Simulation summary

[SCAN] rhombohedral InAl₄As₄Sb [R3m], -0.5% biaxial strain in the (0001) plane: directional harmonic mean hole mass ⟨1/mh*⟩⁻¹ = 0.253 m_0
[GGA-PBEsol] cubic DyLi₂Pb [Fm-3m], on the lattice of DyPd2Pb: stiffness matrix element C44 = 35.45 GPa, maximum site-projected spin moment = 4.517 Bohr magnetons, Voigt-Reuss-Hill Poisson ratio ν_VRH = 0.203, polycrystalline longitudinal sound velocity = 3.304 km s⁻¹, transverse elastic wave velocity in the polycrystal = 2.017 km s⁻¹, elastic Debye temperature θD = 246.5 K
[r²SCAN] rhombohedral Mg₃Al₂O₆ [R3m]: stiffness matrix element C33 = 296.6 GPa, stiffness matrix element C44 = 57.78 GPa, Voigt-Reuss-Hill Poisson ratio ν_VRH = 0.341, polycrystalline longitudinal sound velocity = 8.762 km s⁻¹, transverse elastic wave velocity in the polycrystal = 4.305 km s⁻¹, elastic Debye temperature θD = 658.8 K
[BEEF-vdW] rhombohedral CdZn₃SnO₆ [R3m], +2.25% shear strain between [1-100] and [0001]: calculated bandgap energy = 0.00 eV
[Stillinger-Weber (force field)] Zn3Hg3Se5Te [P3m1]: V/N = 26.1 Å^3/atom
[r²SCAN+SOC] LuInSn2 [P4/nmm], +1.5% shear strain between [110] and [001]: electronic DOS in a window of about ±0.2 eV centered on the Fermi energy = 0.390 states/eV per atom, elastic strain energy = 0.308 meV per atom, τ = 0.263 GPa
[rVV10] orthorhombic C₅H₅NO₃ [Pnma]: V/N = 9.6 Å^3/atom; vs expt.: volume 10.29 Å³/atom (293 K, diffraction)
[HSE06] Rb3TaSe4 [I-43m]: calculated direct band gap = 2.994 eV, directional harmonic mean hole mass ⟨1/mh*⟩⁻¹ = 1.243 m_0
[HSE06] tetragonal CaPdGa₂Ge [I4mm]: calculated bandgap energy = 0.00 eV
[r²SCAN] monoclinic Sn₄Pb₂S₃Te₃ [P2/m]: formation enthalpy = -0.33 eV/atom
[r²SCAN] trigonal CoNi₃SiGe [P3m1], at 3 GPa: V/N = 10.8 Å^3/atom
[rev-vdW-DF2] monoclinic C₆H₅NO₃ [P2₁/m]: directional harmonic mean hole mass ⟨1/mh*⟩⁻¹ = 3.080 m_0
[HSE06] trigonal AgSnSb [P3m1]: electronic DOS in a window of about ±0.2 eV centered on the Fermi energy = 0.363 states/eV per atom, Fermi velocity averaged over the Fermi surface = 9.231 10⁵ m/s
[WC] ε-Ti2N [P42/mnm], -4.5% uniaxial strain along [001], other dimensions held: calculated bandgap energy = 0.00 eV
[MACE-MPA-0 (machine-learned potential)] Ti5In11 [P4mm]: formation enthalpy = -0.05 eV/atom
[r²SCAN+rVV10] orthorhombic Mg₃HfTi₂Pt₆ [Cmmm] (remark: doubtful: it includes the strain energy of another functional's geometry): formation enthalpy = -1.00 eV/atom